DFT results

At the DFT-LDA level, tetragonal HfGeO4 in P-4m2 (under 8 GPa) shows a theoretical bandgap energy of 1.0 eV.
According to DFT (r2SCAN), HfTaTi2Si4 in Pmm2 has a volume of 16 Å³ per atom.
At the PET-OMat-S (machine-learned potential) level, Ag2NiSn in Pmn21 shows a volume of 17 Å³ per atom.
In experiments on Al2Cu (I4/mcm) at ambient pressure, the volume is 14.96 Å³/atom (diffraction). According to EAM (force field), tetragonal Al2Cu in I4/mcm (under 9 GPa) has a volume of 14 Å³ per atom.
According to PW91, cubic NaAg3S2 in Fd-3m (remark: doubtful: it includes the strain energy of another functional's geometry) has a formation energy of -0.3 eV per atom.
According to DFT (PBEsol), Al5GaN4As2 in P31m has a volume of 14 Å³ per atom.
At the PET-OMAD-S (machine-learned potential) level, monoclinic ordered Ga0.75Al0.25N in Cm (-2.4% uniaxial deformation along [001]) shows an E_strain of 5.579 meV atom⁻¹ and a uniaxial normal stress (compression negative) of -6.587 GPa.
At the CHGNet 0.3.0 (machine-learned potential) level, CdPbSSe in R3m (+0.8% biaxial strain in the (0001) plane) shows an E_strain of 0.378 meV atom⁻¹ and an average in-plane stress (σxx + σyy)/2 (tensile > 0) of 0.296 GPa.
According to SevenNet-l3i5 (machine-learned potential), CsLiTa2O6 in R3m has a formation energy of -2.5 eV per atom.
According to PET-MAD-S 1.6 (machine-learned potential), hexagonal Pt6Au5Zn in P-6m2 (ε_biax = +1.6% in the (10-10) plane) has a volume of 16 Å³ per atom.
At the DFT (r2SCAN) level, orthorhombic Ba2TiSnO6 in Amm2 shows a volume of 14 Å³ per atom.
At the revPBE+D3 level, monoclinic ordered Ga0.5Al0.5As in Cm shows an electron effective mass m* of 0.09 m_e.
At the Stillinger-Weber (force field) level, rhombohedral Cd6S4TeSe in R3 shows a Hill-averaged shear modulus GH of 34.62 GPa, a VRH-averaged elastic modulus E of 86.19 GPa, an elastic constant C11 of 104.5 GPa, an elastic constant C12 of 34.42 GPa, an elastic constant C13 of 30.09 GPa and an elastic constant C33 of 108.7 GPa.
At the MACE-MPA-0 (machine-learned potential) level, monoclinic Si7C in C2/m shows a volume of 18 Å³ per atom.
When Ge3N4 (Fd-3m) is measured, the shear modulus is 188 GPa (laser ultrasonics). According to DFT (PBE), Ge3N4 in I-43d has a Hill-averaged shear modulus GH of 100.2 GPa, a VRH-averaged elastic modulus E of 253.4 GPa, an elastic constant C11 of 255.4 GPa, an elastic constant C12 of 140.7 GPa and an elastic constant C44 of 145.7 GPa.
As measured, Sn (I41/amd) has a volume of 27.05 Å³/atom (diffraction). At the DFT-LDA level, white tin (Sn) shows a volume of 26 Å³ per atom.
At the r²SCAN+rVV10 level, trigonal PdNiGe in P3m1 shows a N(E) within ~0.2 eV of EF of 0.467 states/eV per atom.
At the DFT (PBEsol) level, monoclinic Pt3CoGe2Si2 in Pm shows a formation energy of -0.6 eV per atom.
When NbB2 (hexagonal, P6/mmm) at ambient pressure is measured, the density is 6.98 g/cm³. When NbB2 (ε, hexagonal, P6/mmm) at ambient pressure is measured, a = 3.089, c = 3.303 Å. At the DFT (PBE) level, AlB2-type NbB2 in P6/mmm (under 2.5 GPa) shows a unit-cell parameter a of 3.101 Å, a c-axis lattice parameter of 3.312 Å, a theoretical density of 6.896 g cm⁻³, an average nearest-neighbor distance ⟨dNN⟩ of 2.006 Å, a shortest Nb–neighbor distance in the first coordination shell of 2.439 Å and a distance from niobium to the furthest atom in its first coordination sphere of 2.439 Å.
When BeO (wurtzite, P63mc) is measured, the band gap is 10.6 eV. At the DFT (r2SCAN) level, zinc blende BeO shows a theoretical minimum direct band gap of 8.358 eV.
At the rSCAN level, tetragonal NbNi9Zn2 in P4/mmm shows a largest local magnetic moment (spin contribution) of 0.493 μ_B.
At the DFT (r2SCAN) level, monoclinic NbWSe4 in C2/m (ε_biax = -1% in the (100) plane) (remark: doubtful) shows a N(E) within ~0.4 eV of EF of 0.430 states/eV per atom.
At the DFT (r2SCAN) level, monoclinic MnCl2 in C2/m (ε_biax = -3% in the (001) plane) (remark: doubtful) shows an orientationally averaged effective hole mass (harmonic average) of 1.770 m_e.
At the DFT (PBEsol) level, KLaSiS4 in P21/m (remark: doubtful) shows an orientationally averaged effective hole mass (harmonic average) of 0.622 m_e.